At the BEEF-vdW level, tetragonal Co$_5$Ni$_4$ (No. 139) (strained +0.75% in shear between [001] and [110]) shows a density of electronic states g(E) within roughly 0.2 eV on either side of the Fermi level of 1.003 states/eV per atom, a spin polarization ratio near the Fermi energy of -71.34 % and a highest spin magnetic moment among all atomic sites of 1.660 μB.

At the r²SCAN level, CoCu3Al6 (P3m1) (-1.5% uniaxial strain along [1-100], other dimensions held) shows a density of electronic states g(E) within roughly 0.2 eV on either side of the Fermi level of 0.173 states/eV per atom, a ΔE vs. the undeformed cell of 2.581 meV per atom and a uniaxial stress σ (positive in tension) of -3.839 GPa.

At the OFR2 level, monoclinic Cr$_3$Pd$_7$ (No. 12) (without spin polarization) (remark: doubtful: it includes the strain energy of another functional's geometry) shows an energy referenced to the state obtained from a ferromagnetic (FM) initial guess of 539.6 meV per Cr atom.

At the HISS level, tetragonal nickel(III) phosphate (No. 88) (at 6 gigapascals) shows a V/N of 10.2 Å^3/atom.

At the r²SCAN level, gupeiite (triiron silicide) (+2.4% strain along the [001] axis, no transverse cell relaxation) shows a density of electronic states g(E) within roughly 0.2 eV on either side of the Fermi level of 0.690 states/eV per atom, an average Fermi velocity of 4.241 10⁵ m/s, a spin polarization ratio near the Fermi energy of -49.88 % and a highest spin magnetic moment among all atomic sites of 2.739 μB. When unstrained Fe3Si (DO3 ordered, Fm-3m) is measured, the ordered moment is 1.35 μB (for Fe, polarized neutron diffraction).

At the rVV10 level, C2H4O2SSe (Pc) shows an effective mass of electrons of 0.99 m_0.

According to GGA-PBEsol, orthorhombic Mo$_4$RhPt$_2$Ni (No. 38) has a V/N of 14.3 Å^3/atom.

According to MACE-MPA-0 (machine-learned potential), trigonal Ti$_5$Mo (No. 164) (lattice fixed to that of V$_5$Mo) has a VRH shear modulus G of 34.96 GPa, a Young's modulus (Voigt–Reuss–Hill average) of 100.4 GPa, an elastic stiffness c11 of 308.3 GPa, an elastic stiffness c12 of 244.0 GPa, an elastic stiffness c13 of 236.6 GPa and an elastic stiffness c33 of 324.3 GPa.

At the vdW-DF-cx level, inverse Heusler Mn2CoGe (F-43m) shows a density of electronic states g(E) within roughly 0.2 eV on either side of the Fermi level of 0.833 states/eV per atom, an average Fermi velocity of 1.251 10⁵ m/s, a spin polarization ratio near the Fermi energy of 96.09 % and a highest spin magnetic moment among all atomic sites of 2.666 μB.

According to HSE, SmCuGe (P4/nmm) (remark: not the ground state) has a net magnetization of 1.78 μB per atom.

According to r²SCAN, Ca2LaYIn4Si4 (C2/m) has a volumetric mass density of 4.867 g/cm^3, an average nearest-neighbour interatomic distance of 2.788 angstrom, a unit-cell parameter a of 19.78 angstrom, a b-axis lattice constant of 4.359 angstrom, a c lattice constant of 7.505 angstrom and a lattice angle β of the conventional cell of 112.0 degrees.

At the DD-RSH-CAM level, CsSrBi (P4/nmm) (at 3 GPa) shows a calculated minimum direct band gap of 1.898 eV.

At the r²SCAN level, a 2D sheet of thorium nitride iodide shows an electron affinity (EA) of 3.05 eV.

According to r²SCAN, Na4Li4HfSnO8 (P-1) (remark: doubtful) has a m$_h$* (harmonic average over directions) of 1.569 m_0.

According to mBEEF, Fe3Pd3Pt2Ni2 (Pm) has a net magnetization of 1.25 μB per atom.

According to HSE12+SOC, pyrite-type iridium disulphide has a density of electronic states g(E) within roughly 0.4 eV on either side of the Fermi level of 0.552 states/eV per atom.

According to PBEsol+D4, ordered K0.25Rb0.75LiTe (Pmm2) has an energy relative to the ordered I4mm structure of -0.258 meV per atom.

At the HSE level, hexagonal ScAuGa (No. 189) shows a V/N of 18.3 Å^3/atom.

According to GGA-PBEsol, orthorhombic Zn$_3$GeS$_2$Se$_2$ (No. 65) has a spectral reflectance at 589 nm of 39.34 %, an optical constant n at 589 nm of 3.509, an extinction coefficient k at 589 nm of 1.675, an optical constant n at 193 nm of 1.151 and an extinction coefficient k at 193 nm of 2.071.

At the TM level, hexagonal Nb$_4$InGaC$_2$ (No. 187) ((0001) biaxial strain, ε = -1.6%) shows a calculated band gap of 0.00 eV.

According to HSE, cubic RbPbRhF$_6$ (No. 216) has a calculated band gap of 4.05 eV.

At the MACE-MPA-0 (machine-learned potential) level, hexagonal CaMgOS (No. 186) shows an E$_f$ of -2.29 eV per atom.

At the EAM (force field) level, PdAu (R-3m) (-1.5% biaxial strain in the (11-20) plane) shows a ΔE vs. the undeformed cell of 4.521 meV per atom and an avg. in-plane stress (+ = tension) of -3.000 GPa.

According to SG4, monoclinic C$_3$H$_9$ClSi (No. 11) has an effective mass of electrons of 0.57 m_0.

At the GGA-PBEsol level, tetragonal VPd$_6$In (No. 123) shows a density of electronic states g(E) within roughly 0.2 eV on either side of the Fermi level of 0.548 states/eV per atom, a spin polarization ratio near the Fermi energy of 24.47 %, a VRH shear modulus G of 81.32 GPa, a Young's modulus (Voigt–Reuss–Hill average) of 214.0 GPa, an elastic stiffness c11 of 271.7 GPa and an elastic stiffness c12 of 159.7 GPa.

At the GAM level, tetragonal AuGaGeSe$_4$ (No. 82) shows a V/N of 27.7 Å^3/atom.

At the MS0 level, cubic HfNbF$_6$ (No. 225) (remark: doubtful: a missing or small moment may come from starting with too little spin, or none) shows a density of electronic states g(E) within roughly 0.2 eV on either side of the Fermi level of 1.327 states/eV per atom.

According to GGA-PBEsol, trigonal NbMo$_5$ (No. 164) has a density of electronic states g(E) within roughly 0.2 eV on either side of the Fermi level of 0.518 states/eV per atom, a VRH shear modulus G of 120.4 GPa, a Young's modulus (Voigt–Reuss–Hill average) of 313.8 GPa, an elastic stiffness c11 of 418.2 GPa, an elastic stiffness c12 of 176.2 GPa and an elastic stiffness c13 of 200.2 GPa.

According to GGA-PBEsol, orthorhombic Sc$_4$MnRu (No. 59) has an E$_f$ of -0.13 eV per atom.

According to GGA-PBEsol, trigonal tantalum heminitride (No. 162) (uniaxial strain ε = +2.4% along [1-100]) has a density of electronic states g(E) within roughly 0.2 eV on either side of the Fermi level of 0.363 states/eV per atom, a ΔE vs. the undeformed cell of 8.275 meV per atom and a uniaxial stress σ (positive in tension) of 8.612 GPa.

At the B1WC level, monoclinic FeAsP (No. 10) shows a calculated minimum direct band gap of 1.641 eV.

According to DFT-LDA, orthorhombic vanadium disilicide (No. 62) has a calculated band gap of 0.00 eV. In the lab, VSi2 (P6222) shows a band gap of 0 eV (a metal, no gap).